InPO4 in Pnma was studied in HSE06, where its volume equals 13 Å³ per atom. In experiments on InPO4 (Cmcm), the volume is 11.75 Å³/atom (diffraction).

Within r²SCANh, SrCdB2O5 in No. 15 is found to have a volume of 12 Å³ per atom. In the lab, SrCdB2O5 (C2/c) shows a volume of 11.88 Å³/atom (296 K, diffraction).

Within r²SCAN+rVV10, Y6Ir5 in No. 71 is found to have a volume of 21 Å³ per atom.

Li4CaGa in No. 74 was studied in r2SCAN, where its volume equals 21 Å³ per atom.

Within HSE06+D3, HfBr2 in No. 160 is found to have a volume of 23 Å³ per atom.

In2GeS in No. 122 was studied in r²SCANh, where its volume equals 28 Å³ per atom.

Li3Mn2(P2O7)2 in P1 was studied in r2SCAN, where its volume equals 12 Å³ per atom.

Within r²SCAN+rVV10, Na2CdGe2S6 in Cc is found to have a volume of 24 Å³ per atom. When Na2CdGe2S6 (Cc) is measured, the volume is 23.99 Å³/atom (296 K, diffraction).

YSc2S3 in P-3m1 was studied in r2SCAN, where its volume equals 19 Å³ per atom.

Within r2SCAN, NiRuF6 in No. 148 is found to have a volume of 12 Å³ per atom.

Within r2SCAN, ordered CuIn0.5Al0.5S2 in No. 121 is found to have a volume of 20 Å³ per atom.

Ga2Si2O7 in No. 2 was studied in HSE06, where its volume equals 11 Å³ per atom.

Na2Ni7O14 in No. 2 was studied in r²SCAN+U, where its volume equals 12 Å³ per atom.

MnReF6 in R-3 was studied in r²SCAN+U, where its volume equals 14 Å³ per atom.

SrNiN in P42/mmc was studied in r2SCAN, where its volume equals 17 Å³ per atom.

CaV3O5 in No. 63 was studied in r²SCAN+rVV10, where its volume equals 10 Å³ per atom.

Rh7Pd in No. 225 was studied in r2SCAN, where its volume equals 14 Å³ per atom.

Within HSE06, Ca3MoO6 in No. 14 is found to have a volume of 13 Å³ per atom.

ordered Sr0.5Ca0.5O2 in No. 12 was studied in r²SCANh, where its volume equals 13 Å³ per atom.

Within r²SCAN+rVV10, Ag6(TeO6)(O2) in R-3 is found to have a volume of 13 Å³ per atom.

Within r2SCAN, Mg3TeSe2 in No. 15 is found to have a volume of 22 Å³ per atom.

Sc6FeTe2 in No. 189 was studied in r2SCAN, where its volume equals 22 Å³ per atom.

Within r2SCAN, BaAg2Te2 in No. 62 is found to have a volume of 30 Å³ per atom.

Cu2MoO5 in C2/m was studied in r²SCAN+U, where its volume equals 13 Å³ per atom.

Within r2SCAN, Cr3Si-type Mo3Al is found to have a volume of 15 Å³ per atom.

antiperovskite La3InC was studied in r2SCAN, where its volume equals 29 Å³ per atom.

Within PBEsol, Ca4Cu3Ga in Pmm2 is found to have a volume of 24 Å³ per atom.

Within HSE06, MgBeSe2 in No. 122 is found to have a volume of 21 Å³ per atom.

MnFeGa in P4/nmm was studied in r2SCAN, where its volume equals 13 Å³ per atom.

Rh2In5 in No. 12 was studied in rev-vdW-DF2, where its volume equals 21 Å³ per atom.

Within r2SCAN, Ba2ThO4 in No. 55 is found to have a volume of 19 Å³ per atom.

Cu3AsSe3S in No. 8 was studied in r2SCAN, where its volume equals 21 Å³ per atom.